formula  symmetry  method  bulk modulus [GPa]  experiment
BiSbSe$_2$Te  P2/m, monoclinic  DFT (LDA)  45  BiSbSe2Te (alloy, R-3m): bulk modulus 46.5 GPa (high-pressure X-ray diffraction)